{"compound": "NbKO3", "space_group": "Amm2", "system": "under biaxial strain of +1% in the (100) plane", "experimental value": "NbKO3 (Amm2): a = 3.971, b = 5.697, c = 5.72 Å (diffraction, on the paper's own axes); unstrained NbKO3 (rhombic, Amm2): density = 4.64 g/cm³", "method": "PBEsol", "a [Å]": 3.943, "b [Å]": 5.738, "cell parameter along the c axis [Å]": 5.755, "ρ [g/cc]": 4.591, "average nearest-neighbour interatomic distance [Å]": 2.069, "minimum first-shell distance around Nb [Å]": 1.877}
{"compound": "TiZrHfSe6", "space_group": "P3m1", "method": "PBE", "E_form [eV/atom]": -0.9}
{"compound": "wurtzite ZnSe", "system": "+2% (0001) biaxial strain, out-of-plane dimension fixed", "experimental value": "unstrained ZnSe (wurtzite, P63mc): band gap = 2.8 eV (300 K, direct)", "method": "HSE06@PBE", "calculated minimum direct energy gap [eV]": 1.986}
{"compound": "HFeO2", "space_group": "Pmn21", "experimental value": "HFeO2 (Cmc21): volume = 9.32 Å³/atom (diffraction)", "method": "SevenNet-l3i5 (machine-learned potential)", "volume [Å^3/atom]": 9}
{"compound": "YSc2AlN4", "space_group": "P2/m", "system": "-1.5% uniaxial strain along [010]", "method": "PBEsol", "a [Å]": 5.529, "b [Å]": 3.133, "cell parameter along the c axis [Å]": 5.570, "ρ [g/cc]": 4.801, "average nearest-neighbour interatomic distance [Å]": 2.192, "minimum first-shell distance around Sc [Å]": 2.179}
{"compound": "Zr3Sr2BaO9", "space_group": "P4/mmm", "method": "PBEsol", "remark": "doubtful", "mh* (harmonic average over directions) [m₀]": 1.463}
{"compound": "WVO5", "space_group": "Cc", "method": "SevenNet-l3i5 (machine-learned potential)", "bulk modulus [GPa]": 93}
{"compound": "ordered Ta0.5Nb0.5HfGe2", "space_group": "Pmmm", "method": "PBE+D3(BJ)", "calculated energy gap [eV]": 0.0}